crystal, space group, case, functional, remark, result, experimental value
Ti2SrBaO6, #38, under biaxial strain of +1.5% in the (001) plane, PBE, -, mean electron mass 0.65 electron masses, -
AlGaO3, #161, under biaxial strain of -1% in the (0001) plane, PBE, -, lattice constant a 4.890 Å; lattice constant c 13.43 Å; density 5.185 g/cm³; mean distance to the nearest neighbour 1.891 Å; shortest distance from O to its first shell of neighbours 1.882 Å; longest distance from O to its first shell of neighbours 2.108 Å, -
cubic ZnSe, -, -1.2% [110] uniaxial strain, PBEsol, -, volume 22.3 Å³ per atom, unstrained ZnSe (F-43m): volume 22.76 Å³/atom (diffraction)
ScTaC2, R-3m, -0.8% biaxial strain in the (0001) plane, PBE, -, computed band gap 0.00 eV, -
Ta2Bi3N3O4, #119, -, MACE-MPA-0 (machine-learned potential), -, lowest optical phonon at the zone centre (negative if imaginary) -182.2 cm⁻¹, -
Cu2AsBr, #156, -, PBEsol, -, volume 19.8 Å³ per atom, -
VAgK2Se4, #70, under biaxial strain of -3% in the (001) plane, SevenNet-0 (machine-learned potential), -, volume 29.6 Å³ per atom, unstrained VAgK2Se4 (Fddd): volume 28.67 Å³/atom (diffraction)
IrMgSr2O6, #225, under biaxial strain of -3.6% in the (001) plane, PET-OMat-S (machine-learned potential), not the ground state, volume 12.1 Å³ per atom, -
W2F5, #15, using the Cr2F5 cell parameters, PBEsol, "doubtful: a missing or small moment may come from starting with too little spin, or none", density of states within about 0.4 eV of the Fermi level 1.090 states/eV per atom, -
YRu3Si2, P6/mmm, -, vdW-DF-cx, -, volume 16.0 Å³ per atom, -
VNbO4, Cmmm, "+1% biaxial strain in the (001) plane, other dimensions held", PBE, -, net moment 0.32 μB per atom, -
GaInPSb, #160, -, PW91, -, density of states within about 0.2 eV of the Fermi level 0.149 states/eV per atom, -
SnTi2SrO6, #123, at 4.5 GPa, PBEsol, -, computed band gap 1.45 eV, -
SnGeSi10, #8, under biaxial strain of -1.2% in the (010) plane, PBE, -, longest distance from Sn to its first shell of neighbours 2.557 Å; strain normal to the (010) plane 0.645 %, -
hcp Ag, #194, initial structure: hcp, AM05, -, computed band gap 0.00 eV, "Ag (Fm-3m): band gap 0 eV (a metal, no gap)"
BePS3, -, sheet, revPBE, -, ionization potential 5.90 eV, -
Cr2Ta5WN8, #12, -, MACE-MPA-0 (machine-learned potential), without LO-TO splitting, top optical phonon 592 cm⁻¹, -
NiPd2MoGe2, #115, "-2.4% equibiaxial strain in (100), other strain components zero", r²SCAN, "doubtful: the cells may differ in a second way, such as a distortion that only some of them made, so their differences needn't come from the stated change", mean distance to the nearest neighbour 2.427 Å; shortest distance from Mo to its first shell of neighbours 2.489 Å; longest distance from Mo to its first shell of neighbours 2.538 Å, -
Cd7S5Se2, #160, -, MACE-MPA-0 (machine-learned potential), -, bulk modulus 47 GPa, -
PbPTe3, #14, -, PBEsol, -, mean electron mass 0.32 electron masses, -
Bi5SbSeTe8, -, sheet, PBEsol, -, ionization potential 5.28 eV, -
Sn2PbCaSe6, #123, -, PET-OMat-S (machine-learned potential), without LO-TO splitting, top optical phonon 208 cm⁻¹, -
Sc2Pd3Al3, P-4m2, +2.25% biaxial strain in the (001) plane, MACE-MPA-0 (machine-learned potential), -, volume 16.9 Å³ per atom, -
β-NaFeO2-type ZnGeN2, -, under biaxial strain of +1.5% in the (001) plane, PBEsol, -, "hole mass (harmonic mean over directions) 0.416 m_e; energy relative to the unstrained cell 5.678 meV/atom; mean in-plane stress, positive in tension 5.647 GPa", -